DFT results

Measurements on UAsTe (I4/mmm) find a saturation moment per atom of 0.43 μB (magnetization). PBEsol predicts that UAsTe [I4/mmm] has a net magnetization of 0.66 μB per atom.
r2SCAN+D3(BJ) gives ZrTaSnS6 [Cm] (-0.5% biaxial strain in the (001) plane) a longest Sn bond length in the first coordination shell of 2.639 Å and a strain perpendicular to the (001) plane of 0.348 %.
BLYP predicts that FeSnY3 [Pm-3m, #221] has a N(E) within ~0.2 eV of E_F of 0.793 states/eV per atom.
SevenNet-l3i5 (machine-learned potential) predicts that CuPd2Sn [P4/mmm, #123] (at 4 GPa) has a lowest ω_opt(Γ) (< 0 if imaginary) of 83.05 cm⁻¹.
r2SCAN predicts that Hf3N2Ta2Zr3 [Fmmm, #69] has a V/N of 17.8 Å³/atom.
r2SCAN gives Br2H4Pb3 [P-3m1, #164] a V/N of 21.9 Å³/atom.
When unstrained NbS (P-6m2) is measured, the volume is 15.55 Å³/atom (diffraction). LDA gives NbS [P-6m2, #187] (+2.25% biaxial strain in the (0001) plane) a V/N of 15.3 Å³/atom.
PBEsol gives MgO5V2 [Cmcm, #63] a net magnetization of 0.25 μB per atom.